Calculated properties

Q: What does DFT (r2SCAN) give for scandium antimonide (ScSb) (Fm-3m) (at p = 16 GPa)?
A: The theoretical band gap is 0.00 eV.

Experimentally, unstrained TaFeSb (F-43m) has a band gap of 0.53 eV (room-temperature FTIR reflectance).
Q: What does DFT (LDA) give for half-Heusler TaFeSb (ε_biax = -0.5% in the (001) plane)?
A: The theoretical band gap is 0.81 eV.

Task: estimate the GW (G0W0 from PBE) result for indium gallium aluminum arsenide (InGaAlAs3) (P3m1).
Answer: theoretical band gap 0.61 eV

Task: estimate the DFT-PBE result for lithium niobium oxide (Li7NbO6) (R3).
Answer: theoretical band gap 3.79 eV

Task: estimate the rSCAN result for aluminum tantalum carbide (AlTaC2) (P3m1) (keeping the AlVC2 lattice).
Answer: theoretical band gap 0.00 eV

Q: What does PBE0@PBE give for indium gallium aluminum phosphide (InGaAl2P4) (P-4m2)?
A: The theoretical band gap is 2.94 eV.

In experiments on HfTiO4 (orthorhombic, Pbcn), the optical gap is 3.42 eV (film, as deposited, indirect allowed transition, XPS Hf:Ti 0.48:0.52, optical absorption).
Q: What does MS2 give for hafnium titanium oxide (HfTiO4) (P4/mmm)?
A: The theoretical band gap is 1.74 eV.

Task: estimate the HSEsol result for lead tin titanium oxide (Pb2SnTiO6) (R3m).
Answer: theoretical band gap 4.05 eV

Q: What does DFT-PBEsol give for the Au-Cu-Ni-Sn compound Au3CuNi2Sn2 (Amm2) (under uniaxial strain of -3.6% in the [100] direction)?
A: The theoretical band gap is 0.00 eV.

In the lab, unstrained AlAs (cubic, F-43m) shows a band gap of 2.16 eV (indirect).
Task: estimate the PBE0 result for wurtzite AlAs (-3% (10-10) biaxial strain, out-of-plane dimension fixed).
Answer: theoretical band gap 2.82 eV

Task: estimate the r²SCANh result for PbGe2Te3 (Immm).
Answer: theoretical band gap 0.91 eV

Q: What does DFT-PBEsol give for a two-dimensional crystal of cadmium bromide (CdBr2)?
A: The theoretical band gap is 3.30 eV.

Q: What does DFT (LDA) give for Sc2AlIn3N6 (P1) (-1.5% biaxial strain in the (010) plane)?
A: The theoretical band gap is 1.70 eV.

Q: What does DFT-PBEsol give for the V-Mn-Ag compound VMnAg5 (Cm) (applied [010]–[001] shear of +1.12%) (remark: not the ground state)?
A: The theoretical band gap is 0.00 eV.

Task: estimate the DFT-PBEsol result for the Fe-Ga compound FeGa3 (P4_2/mnm) (keeping the IrGa3 lattice).
Answer: theoretical band gap 0.47 eV

Task: estimate the DFT-PBEsol result for yttrium gallium aluminum nitride (YGa2AlN4) (Pm) (ε_biax = -1.6% in the (001) plane).
Answer: theoretical band gap 1.32 eV

Measurements on SiC (4H, P63mc) at ambient pressure find a band gap of 3.26 eV (below 5 K).
Q: What does PBE0@PBE give for 4H-SiC (P6_3mc) (at p = 5 GPa)?
A: The theoretical band gap is 3.85 eV.

Task: estimate the HSE06@PBE result for GeSiO4 (C222_1).
Answer: theoretical band gap 6.14 eV

In experiments on Pb0.5Sr0.5TiO3 (alloy), the optical gap is 3.55 eV (film).
Q: What does hybrid DFT (HSE06) give for SrPbTi2O6 (Fm-3m) (remark: doubtful: the k-points may have missed a band edge, or a crossing of bands)?
A: The theoretical band gap is 3.38 eV.

Q: What does DFT (LDA) give for Ga2BAs3 (Imm2) (ε_biax = -1% in the (010) plane)?
A: The theoretical band gap is 0.45 eV.

Q: What does DFT-PBEsol give for Na12Hg2CuAgO8 (Amm2)?
A: The theoretical band gap is 0.37 eV.

Q: What does PBE0@PBE give for Mo2SSe2Te (P3m1) (ε_biax = +1% in the (0001) plane)?
A: The theoretical band gap is 1.58 eV.

Experimentally, NaTaO3 (Pnma) has an optical gap of 4.0 eV (at room temperature, from the onset of optical absorption).
Q: What does HSE06@PBE give for orthorhombic NaTaO3 (Pnma)?
A: The theoretical band gap is 4.40 eV.

Task: estimate the DFT (r2SCAN) result for Zr2TiPtSi4 (Pm).
Answer: theoretical band gap 0.00 eV

Q: What does hybrid DFT (HSE06) give for a two-dimensional crystal of zirconium tin sulfide (Zr3SnS8)?
A: The theoretical band gap is 0.89 eV.

Q: What does DFT-PBE give for lithium carbide (LiC) (Immm)?
A: The theoretical band gap is 3.30 eV.

Q: What does HSE06@PBE give for strontium tin sulfide (SrSnS3) (R3m) (at p = 1.5 GPa)?
A: The theoretical band gap is 0.72 eV.

Q: What does HSE06@PBE give for barium strontium hafnium oxide (BaSrHf2O6) (P4/mmm) (ε_biax = +1.6% in the (001) plane)?
A: The theoretical band gap is 5.24 eV.

Measurements on CdSb (Pbca) find a band gap of 0.46 eV.
Q: What does HSEsol give for cadmium antimonide (CdSb) (P6_3/mmc)?
A: The theoretical band gap is 0.00 eV.

Task: estimate the HSE06@PBE result for Cs4HgCdTe2 (R-3m) (-2% biaxial strain in the (0001) plane).
Answer: theoretical band gap 2.23 eV

Q: What does DFT-PBE give for zinc titanium nickel oxide (ZnTiNiO4) (Imma)?
A: The theoretical band gap is 0.55 eV.

Q: What does DFT-PBE give for Ta7NbC8 (C2/m) (-1% biaxial strain in the (001) plane)?
A: The theoretical band gap is 0.00 eV.